Computed values

With DFT (r2SCAN), we obtain for Ir1 Lu3 O7 (P2₁/m, No. 11) an electron effective mass along the a axis of 2.7 m_0, a me*[010] of 2.8 m_0 and an effective electron mass along c* of 45 m_0.
With r2SCAN+rVV10, we obtain for C6H4FeN3O4S (P-1) an electron effective mass at 15° from the b axis of 10 m_0 and an effective mass of electrons at an angle of 10° to the normal of the (100) plane of 26 m_0.
With r2SCAN+U, we obtain for Mg1 Mn1 O4 Sn1 (Imma, No. 74) an electron effective mass along the c axis of 0.32 m_0, a me*[010] of 0.32 m_0 and an electron effective mass along the a axis of 0.33 m_0.
Calculations on Cl2 Cu1 Fe1 I2 (C2, No. 5) with r2SCAN+U+rVV10 yield a me*[010] of 5.4 m_0, an electron effective mass at 13° from the normal to the ab plane of 8.1 m_0 and an effective mass of electrons at an angle of 13° to the crystallographic a axis of 16 m_0.
Calculations on Cl3 Cs4 F1 (Cmmm, No. 65) with r2SCAN+rVV10 yield an electron effective mass along the c axis of 0.42 m_0, an electron effective mass along the a axis of 0.43 m_0 and a me*[010] of 0.43 m_0.
With DFT (r2SCAN), we obtain for ordered Rb₀.₅K₁.₅TeO₃ (P321, No. 150) a me* (∥ ab) of 0.99 m_0 and an electron effective mass along the c axis of 1.8 m_0.
With DFT (r2SCAN), we obtain for Cu1 In1 S2 (R3m, No. 160) a me* (∥ ab) of 0.10 m_0 and an electron effective mass along the c axis of 0.17 m_0. In experiments on Cu1 In1 S2 (I-42d), the electron mass is 0.16 m_e.
With r2SCAN+U+rVV10, we obtain for Br8 Cs1 Fe2 Sn1 (P1, No. 1) a me*[010] of 6.9 m_0.
Calculations on C14H14CdO8 (P-1) with r2SCAN+rVV10 yield an effective electron mass at 5° to the [11̄0] direction of 3.4 m_0 and an effective electron mass at 5° to the [110] direction of 7.5 m_0.
With r2SCAN+rVV10, we obtain for Al2 Cl8 Sn1 (C2/c, No. 15) a me*[010] of 1.7 m_0 and an electron effective mass along the c axis of 1.9 m_0.
With r2SCAN+rVV10, we obtain for ZnInBrCl2 (P21/m) a me*[010] of 0.79 m_0, an effective electron mass at 6° to the [101̄] direction of 1.1 m_0 and a conduction-band effective mass along the [101] axis of 1.3 m_0.
Calculations on Br2 Cl1 Cs1 Sr1 (P4/mmm, No. 123) with r2SCAN+rVV10 yield a me* (∥ ab) of 0.39 m_0 and an electron effective mass along the c axis of 0.40 m_0.
With r2SCAN+rVV10, we obtain for LiTlZrCl6 (P-31c) a me* (∥ ab) of 2.5 m_0 and an electron effective mass along the c axis of 1.5 m_0.
Calculations on Cl6 Ga1 Na1 Sn2 (R3, No. 146) with r2SCAN+rVV10 yield a me* (∥ ab) of 1.4 m_0 and an electron effective mass along the c axis of 1.8 m_0.
Calculations on C₁₇H₁₄N₂O (P1̄, No. 2) with r2SCAN+rVV10 yield an effective electron mass at 3° to the [111] direction of 2.9 m_0, an effective electron mass at 7° to the [111̄] direction of 4.5 m_0 and an effective electron mass at 16° to the [11̄0] direction of 36 m_0.
With DFT (r2SCAN), we obtain for Ce1 Cs2 O3 (Cmc2₁, No. 36) an electron effective mass along the c axis of 36 m_0.
With r2SCAN+rVV10, we obtain for Ba1 O3 Te1 (P2₁/c, No. 14) an effective electron mass at 11° to the [101̄] direction of 2.6 m_0, a me*[010] of 3.7 m_0 and an effective mass of electrons at an angle of 23° to the normal of the (100) plane of 4.4 m_0.
With r2SCAN+U, we obtain for Ca1 La1 Mn1 Nb1 O6 (Pc, No. 7) a me*[010] of 3.8 m_0, an effective mass of electrons at an angle of 15° to the crystallographic c axis of 4.3 m_0 and an effective mass of electrons at an angle of 15° to the normal of the (100) plane of 6.8 m_0.
With DFT (r2SCAN), we obtain for Ac1 O4 Rb1 Si1 (P2₁/m, No. 11) a conduction-band effective mass along the [101] axis of 0.44 m_0, a me*[010] of 0.45 m_0 and an effective electron mass at 15° to the [101̄] direction of 0.47 m_0.
With r2SCAN+rVV10, we obtain for Cl6 In1 Pb1 Tm1 (P3̄1c, No. 163) a me* (∥ ab) of 1.1 m_0 and an electron effective mass along the c axis of 2.5 m_0.
With r2SCAN+rVV10, we obtain for Cl7 K1 Na2 Sn2 (Imm2, No. 44) an electron effective mass along the a axis of 0.21 m_0, an electron effective mass along the c axis of 1.0 m_0 and a me*[010] of 13 m_0.
With r2SCAN+rVV10, we obtain for Cl9 Cs3 Ru2 (P6₃/mmc, No. 194) a me* (∥ ab) of 32 m_0.
Calculations on Bi1 Na2 Np1 Se4 (P2/m, No. 10) with r2SCAN+rVV10 yield a me*[010] of 0.19 m_0, an effective mass of electrons at an angle of 4° to the crystallographic a axis of 0.50 m_0 and an electron effective mass at 4° from the normal to the ab plane of 0.90 m_0.
With r2SCAN+rVV10, we obtain for Ag1 Br3 Cs4 (Cmmm, No. 65) an electron effective mass along the a axis of 0.49 m_0, an electron effective mass along the c axis of 0.58 m_0 and a me*[010] of 1.9 m_0.